formula & space group & observed & method & remark & result \\
\hline
santarosaite (copper metaborate) & - & - & HSEsol & - & spin magnetic moment of Cu 0.76 μB \\
orthorhombic Ca2CuO3 (dicalcium cuprate) & Immm, orthorhombic & ordered moment 0.09 μB (quasi one-dimensional corner-sharing Cu-O chain structure, single crystal, for Cu, zero-field muon spin relaxation) & RPBE & - & spin magnetic moment of Cu 0.29 μB \\
chalcanthite (CuSO4·5H2O) & - & - & DFT-r2SCAN & - & spin magnetic moment of Cu 0.77 μB \\
tetragonal Sr2CuO2Br2 & I4/mmm, tetragonal & - & RPBE & it relaxed far from the starting structure & spin magnetic moment of Cu 0.00 μB \\
spinel CuV2S4 & - & - & HSEsol & - & spin magnetic moment of Cu 0.09 μB; spin magnetic moment of V 1.64 μB \\
monoclinic Ba2CuTeO6 & C2/m, monoclinic & - & r2SCAN+D3 & - & spin magnetic moment of Cu 0.65 μB \\
orthorhombic CuSO4 (copper sulfate) & Pnma, orthorhombic & ordered moment 0.83 μB (for Cu, 4.2 K) & BEEF-vdW & - & spin magnetic moment of Cu 0.58 μB \\
T′-Nd2CuO4 & I4/mmm & ordered moment 0.46 μB (for Cu, neutron scattering) & optB86b-vdW & 4f moments left out & spin magnetic moment of Cu 0.05 μB \\